First-principles data

TaAs [I4_1md]; r2SCAN meta-GGA; lattice parameter a: 3.443 Å; lattice constant c: 11.74 Å; density ρ: 12.21 g/cm3; mean nearest-neighbour distance: 2.612 Å; shortest nearest-neighbor distance: 2.612 Å [lab value: a = 3.437, c = 11.656 Å (body-centred tetragonal, earlier structural studies)]
Hf2CSi [Pmn2_1]; DFT (PBEsol); lattice parameter a: 3.195 Å; cell length b: 7.082 Å; lattice constant c: 5.460 Å
Zn4S3Se [P3m1]; r2SCAN meta-GGA; lattice parameter a: 3.854 Å; lattice constant c: 12.66 Å; density ρ: 4.453 g/cm3; mean nearest-neighbour distance: 2.347 Å; shortest nearest-neighbor distance: 2.330 Å
TaW2C3 [P-6m2]; r2SCAN meta-GGA; lattice parameter a: 2.955 Å; lattice constant c: 8.564 Å
InGa2AlO6 [R3], indium-site lead, 1 in 4; DFT (PBE); lattice parameter a: 5.151 Å; lattice constant c: 13.81 Å; average bond length at the dopant site (6 nearest neighbors): 2.342 Å; relative variation of the volume per atom: 1.392 %
GaAl2P3 [P3m1], Hg substituting for Ga, 1 in 4; DFT (PBEsol); lattice parameter a: 3.867 Å; lattice constant c: 9.572 Å; average bond length at the dopant site (4 nearest neighbors): 2.502 Å; relative variation of the volume per atom: 1.516 %
WN [P6_3mc], tungsten-site antimony, 1 in 18; DFT (PBEsol); lattice parameter a: 2.905 Å; lattice constant c: 6.434 Å; average bond length at the dopant site (4 nearest neighbors): 2.446 Å; relative variation of the volume per atom: 1.826 %
VMoO5 [P4/n]; r2SCAN meta-GGA; lattice parameter a: 6.588 Å; lattice constant c: 4.245 Å [lab value: a = 6.608, c = 4.265 Å (diffraction)]
Sn2GeSi [R3m], Sb substituting for Ge, 25% Sb; r2SCAN meta-GGA; lattice parameter a: 4.373 Å; lattice constant c: 21.18 Å; average bond length at the dopant site (4 nearest neighbors): 2.777 Å; relative variation of the volume per atom: 4.002 %
Ru2SnSeS2 [Pc]; DFT (PBEsol); lattice parameter a: 6.128 Å; cell length b: 6.022 Å; lattice constant c: 6.117 Å; density ρ: 7.374 g/cm3; mean nearest-neighbour distance: 2.357 Å; cell angle beta (conventional cell): 112.2 degrees
Li7Pb2 [Cmmm]; r2SCAN meta-GGA; lattice parameter a: 10.03 Å; cell length b: 13.95 Å; lattice constant c: 4.759 Å
Sn2SiGe3 [P3m1], tin-site indium (site 2 of 2), 25% In; DFT (PBEsol); lattice parameter a: 4.149 Å; lattice constant c: 10.44 Å; average bond length at the dopant site (4 nearest neighbors): 2.639 Å; relative variation of the volume per atom: -0.396 %
ZnSiN2 [R3m], silicon-site aluminum, 1 in 7; DFT (PBEsol); lattice parameter a: 3.059 Å; lattice constant c: 15.54 Å; average nearest-neighbor distance at the doped site: 1.796 Å; relative variation of the volume per atom: 0.327 %
MoSi2-type Hf2Cu [I4/mmm], copper-site nickel, under -0.8% of biaxial strain in the (001) plane, 1 in 9; DFT (PBEsol); lattice parameter a: 3.109 Å; lattice constant c: 11.08 Å; average bond length at the dopant site (12 nearest neighbors): 2.889 Å; relative variation of the volume per atom: -0.415 %
Ti2IrPtSi4 [Pm], titanium-site zirconium (site 2 of 2), 1 in 8; DFT (PBEsol); lattice parameter a: 4.671 Å; cell length b: 3.819 Å; lattice constant c: 6.438 Å; average bond length at the dopant site (7 nearest neighbors): 2.647 Å; relative variation of the volume per atom: 1.224 %
HfWTi2O8 [Pm], titanium-site scandium (site 1 of 2), 1 in 8; DFT (PBEsol); lattice parameter a: 6.320 Å; cell length b: 3.951 Å; lattice constant c: 8.569 Å; average bond length at the dopant site (5 nearest neighbors): 2.071 Å; relative variation of the volume per atom: 3.081 %
Cu2GaAlS4 [I-4], under +2.25% of biaxial strain in the (001) plane; DFT (PBE); lattice parameter a: 5.494 Å; lattice constant c: 10.34 Å
NbP [Imm2], Sn substituting for P (site 1 of 2), under -3% of biaxial strain in the (100) plane, 1 in 18; DFT (PBE); lattice parameter a: 3.242 Å; cell length b: 3.484 Å; lattice constant c: 11.09 Å; average bond length at the dopant site (6 nearest neighbors): 2.662 Å; relative variation of the volume per atom: 1.222 %
HfPtSe3Te [Pm]; r²SCAN+D3(BJ); lattice parameter a: 6.142 Å; cell length b: 3.773 Å; lattice constant c: 6.252 Å; density ρ: 8.460 g/cm3; mean nearest-neighbour distance: 2.571 Å; cell angle beta (conventional cell): 90.55 degrees
Ti3IrSi4 [Pm]; r2SCAN meta-GGA; lattice parameter a: 4.911 Å; cell length b: 3.760 Å; lattice constant c: 6.215 Å; cell angle beta (conventional cell): 91.66 degrees
Ti3NbSi4 [Pmmm]; DFT (PBEsol); lattice parameter a: 3.565 Å; cell length b: 4.312 Å; lattice constant c: 7.560 Å; density ρ: 4.985 g/cm3; mean nearest-neighbour distance: 2.590 Å; average distance from Nb to its 12 nearest neighbors: 2.765 Å
InAl3B2As6 [P1]; DFT (PBE); lattice parameter a: 3.869 Å; cell length b: 6.808 Å; lattice constant c: 10.29 Å; density ρ: 4.399 g/cm3; mean nearest-neighbour distance: 2.267 Å; average distance from In to its 4 nearest neighbors: 2.592 Å
Sn3GeO8 [Pmmm], Ga substituting for Sn (site 2 of 3), 1 in 6; DFT (PBE); lattice parameter a: 3.137 Å; cell length b: 6.663 Å; lattice constant c: 6.713 Å; average bond length at the dopant site (6 nearest neighbors): 1.998 Å; relative variation of the volume per atom: -2.011 %
Ba2AgSb [Fm-3m], antimony-site selenium, 1 in 8; DFT (PBEsol); lattice parameter a: 8.176 Å; average bond length at the dopant site (8 nearest neighbors): 3.492 Å; relative variation of the volume per atom: -1.172 %